First-principles data

[BEEF-vdW] Nb-Cr-Mn compound Nb₂CrMn (space group P4/mmm), neutral Nb vacancy, 32 atoms per supercell, pure elements as reference (remark: doubtful: it includes the strain energy of another functional's geometry): E_f = 4.54 eV
[AM05] Ca-Ta-Ru compound CaTa₂Ru₃ (space group P4/mmm): mean density of states in a window of roughly ±0.4 eV centred on E_F = 0.561 states/eV per atom
[mBEEF] Rh-Ga compound Rh₃Ga₄ (space group R-3m), neutral Rh vacancy (14-fold site), supercell size: 28 atoms, chemical potential limit: Rh-rich (remark: doubtful: it includes the strain energy of another functional's geometry): E_f = 1.58 eV
[PBEsol] Ca2PtPd3Ga4 (space group P-4m2), neutral Ca-on-Pd antisite (5-fold site), 30-atom cell: mean density of states in a window of roughly ±0.4 eV centred on E_F = 0.440 states/eV per atom
[rVV10] manganese nickel chloride MnNiCl₆ (space group P-31m), neutral native Cl interstitial, simulation box of 24 atoms: net spin magnetization integrated over the cell = 16 Bohr magnetons, largest atomic spin magnetic moment = 3.475 Bohr magnetons
[PBEsol] calcium iridium boride Ca₂Ir₅B₄ (space group Fmmm), neutral Ir vacancy (site 1 of 3), simulation box of 44 atoms: mean density of states in a window of roughly ±0.4 eV centred on E_F = 0.232 states/eV per atom
[HSE06] Y-Au-Zn compound Y₃Au₂Zn₃, (010)-oriented film, approximately 10 Å thick, indexed in the ordered unit cell, with Gd on the outermost Y sites: mean density of states in a window of roughly ±0.2 eV centred on E_F = 0.542 states/eV per atom, spin polarization near the Fermi level = 7.23 %, largest atomic spin magnetic moment = 7.311 Bohr magnetons
[r2SCAN+rVV10] manganese phosphide Mn₃P (space group Cmcm), (001)-oriented surface, 6.9 Å thick film (remark: not the ground state): magnetic moment per atom = 2.73 μB per atom
[r²SCAN] CdHg₂SeO₆ (space group P-1): average volume per atom = 15.6 A^3/atom [measured: volume = 15.30 Å³/atom (diffraction)]
[HSE06] Ti-Nb-Mo compound TiNbMo₄ (space group Cmmm), (100)-oriented surface, 8.9 Å thick film: computed energy band gap = 0.00 eV
[PBEsol] Fe-Pt-Pd compound Fe₄Pt₃Pd (space group P4/mmm): a = 5.362 Å, c lattice constant = 3.716 Å
[r²SCAN] Rh-Pd-Ga compound RhPdGa (space group I4mm), Co at the Pd position, site fraction 1/9: mean density of states in a window of roughly ±0.4 eV centred on E_F = 0.613 states/eV per atom, spin polarization near the Fermi level = -7.67 %, net spin magnetization integrated over the cell = 2.27 Bohr magnetons, largest atomic spin magnetic moment = 1.986 Bohr magnetons